Simulation summary

Q: What does HSE06 give for Cu$_{2}$Ga$_{3}$ (P-3m1, No. 164) (remark: without LO-TO splitting)?
A: The highest-frequency Γ mode without LO–TO splitting is 223 cm⁻¹.

Task: estimate the PBEsol result for RhSn$_{2}$ (I4/mcm, No. 140).
Answer: V/N 19 Å³ per atom
Experiment gives it a volume of 19.25 Å³/atom (diffraction).

Task: estimate the r2SCAN result for Cs2ThCl4I2 (C2/m).
Answer: ω$_{max}$(Γ) of the simulation cell 283.0 cm⁻¹

Task: estimate the PET-OMat-S (machine-learned potential) result for CaLaIrNi (Amm2, No. 38) (remark: without LO-TO splitting).
Answer: highest-frequency Γ mode without LO–TO splitting 192 cm⁻¹

Task: estimate the PET-MAD-S 1.6 (machine-learned potential) result for InGaNSb (R3m, No. 160) (remark: doubtful: it relaxed to a cell whose proportions differ from the given one's by over 8%; without LO-TO splitting).
Answer: highest-frequency Γ mode without LO–TO splitting 588 cm⁻¹

Task: estimate the r2SCAN result for Al$_{2}$BP$_{2}$As (P3m1, No. 156) (-0.5% biaxial strain in the (10-10) plane) (remark: without LO-TO splitting).
Answer: highest-frequency Γ mode without LO–TO splitting 705 cm⁻¹

Q: What does SCAN+rVV10 give for Sc2InAlGaN5 (Cm)?
A: The V/N is 11 Å³ per atom.

Q: What does PET-OMat-S (machine-learned potential) give for Zr$_{8}$AlGa (P4/m, No. 83)?
A: The formation energy is -0.2 eV atom⁻¹.